First-principles data

formula	space group	case	theory	remark	result	experiment
rhombohedral HfSSe	R3m, rhombohedral	Br-on-Se substitution (site 2 of 2), site fraction 1/8	PBE	-	lattice constant a 7.507 Å; lattice constant c 18.18 Å; mean distance from the doped site to its 3 nearest neighbours 2.808 Å; change in volume per atom -0.444 %	-
(11-20) rhombohedral SrHfCO surface	R3m, rhombohedral	3.4 Å thick film	PBE	-	calculated band gap 0.6 eV	-
zincblende InP	-	neutral Cu in an interstitial position, P-rich environment, 32 atoms per supercell	r2SCAN+D4	doubtful: it includes the strain energy of another functional's geometry	defect formation energy 2.0 eV	-
hexagonal ZrScHg<sub>6</sub>	P-6m2, hexagonal	neutral Sc on the Hg site (site 1 of 2), 24-atom simulation cell	r2SCAN	-	density of states within about 0.4 eV of the Fermi level 0.566 states/eV per atom	-
rhombohedral TiNbRu<sub>4</sub>Al<sub>2</sub>	R-3m, rhombohedral	-	PBEsol	-	volume 14 Å³ per atom	-
rhombohedral SnBiSbTe<sub>4</sub>	R3m, rhombohedral	-	HSEsol	-	calculated band gap 0.4 eV	-
(11-20) hexagonal HfTaN<sub>2</sub> surface	P-6m2, hexagonal	7.6 Å thick film	PBE	-	density of states within about 0.2 eV of the Fermi level 0.541 states/eV per atom	-
orthorhombic InAlSbAs	Pmn2<sub>1</sub>, orthorhombic	-	MACE-MPA-0 (machine-learned potential)	-	volume 29 Å³ per atom	-
cubic MoNiSi	F-43m, cubic	Fe-on-Ni substitution, site fraction 1/8	rSCAN	doubtful: it includes the strain energy of another functional's geometry	substitution energy -0.2 eV	-
rhombohedral Bi<sub>2</sub>Te<sub>2</sub>S	R-3m, rhombohedral	2D sheet, thickness of 2 layers	PBE0@PBE	-	calculated band gap 1.3 eV	bulk Bi2Te2S (R-3m): band gap = 0.22 eV (polycrystal, from the Seebeck coefficient against temperature)
(100) tetragonal SiGeO<sub>4</sub> surface	P-42<sub>1</sub>m, tetragonal	6.5 Å thick film	rigid-ion Morse (force field)	-	surface energy 1.9 J/m²	-
Mg4SSeTe2	Pm	-	PET-OMat-S (machine-learned potential)	-	energy of formation -1.1 eV per atom	-